DFT results

## antifluorite Na₂Te, at p = 4 GPa
r²SCAN+D3(BJ) results
average volume per atom: 27 Å3/atom
expt.: Na2Te (Fm-3m) at ambient pressure: volume 32.42 Å³/atom (diffraction)

## delafossite CuAlO₂ (R3̄m)
PBEsol results
average volume per atom: 10 Å3/atom
expt.: volume 10.04 Å³/atom (diffraction)

## AuAg₂In (P6̄m2)
AM05 results
average volume per atom: 18 Å3/atom

## hexagonal close-packed Ti
MEAM (force field) results
average volume per atom: 18 Å3/atom
expt.: volume 17.64 Å³/atom (diffraction)

## Ti₂AlC MAX phase (P6₃/mmc), (0001) biaxial strain, ε = +2%
LDA results
average volume per atom: 14 Å3/atom

## K2HF (P4/mmm)
PET-OMAD-S (machine-learned potential) results
average volume per atom: 20 Å3/atom

## rutile GeO₂ (P4₂/mnm), (100) biaxial strain, ε = +3%
PET-OMAD-S (machine-learned potential) results
average volume per atom: 10 Å3/atom
expt.: unstrained GeO2 (P42/mnm): volume 9.23 Å³/atom (diffraction)

## cubic BP, (001) biaxial strain, ε = +3%
PET-OMat-S (machine-learned potential) results
average volume per atom: 12 Å3/atom
expt.: unstrained BP (F-43m): volume 11.77 Å³/atom (diffraction)

## rock-salt CsF, at p = 1 GPa
PBEsol results
average volume per atom: 26 Å3/atom
expt.: CsF (Fm-3m) at ambient pressure: volume 27.11 Å³/atom (diffraction)

## L12 Ti₃Al
PBE results
average volume per atom: 17 Å3/atom
expt.: Ti3Al (P63/mmc): volume 16.72 Å³/atom (300 K, diffraction)

## α-Zr (P63/mmc), +2% biaxial strain in the (0001) plane
CHGNet 0.3.0 (machine-learned potential) results
average volume per atom: 24 Å3/atom
expt.: unstrained Zr (P63/mmc): volume 23.28 Å³/atom (diffraction)

## NaLi₃Br₄ (Pm3̄m)
PBEsol results
average volume per atom: 22 Å3/atom

## AlB2-type TiB2 (P6/mmm), at 3 GPa
PET-OMat-S (machine-learned potential) results
average volume per atom: 8 Å3/atom
expt.: TiB2 (P6/mmm) at ambient pressure: volume 8.59 Å³/atom (diffraction)

## c-BN
WC results
average volume per atom: 6 Å3/atom
expt.: volume 5.91 Å³/atom (diffraction)

## KSnP (P63mc)
rev-vdW-DF2 results
average volume per atom: 30 Å3/atom

## Pt4Te3S (I-42m)
PET-OMAD-S (machine-learned potential) results
average volume per atom: 24 Å3/atom

## K₂HCl (P4/mmm)
PET-OMAD-S (machine-learned potential) results
average volume per atom: 28 Å3/atom

## GaInN₂ (R3m)
CHGNet 0.3.0 (machine-learned potential) results
average volume per atom: 14 Å3/atom

## CaGaSiH (P3m1)
PET-MAD-S 1.6 (machine-learned potential) results
average volume per atom: 17 Å3/atom
expt.: volume 17.26 Å³/atom (diffraction)

## cubic diamond (C), at p = 12 GPa
PBE results
average volume per atom: 6 Å3/atom
expt.: C (Fd-3m) at ambient pressure: volume 5.67 Å³/atom (323 K, diffraction)

## TaMo (Pm3̄m)
PET-OMat-S (machine-learned potential) results
average volume per atom: 17 Å3/atom

## zinc-blende SiGe (F-43m), +1% biaxial strain in the (001) plane
Tersoff (force field) results
average volume per atom: 22 Å3/atom

## TiMoC (I4₁md)
PET-OMat-S (machine-learned potential) results
average volume per atom: 13 Å3/atom

## MgHgS2 (P-4m2), +2% biaxial strain in the (001) plane
PBE results
average volume per atom: 25 Å3/atom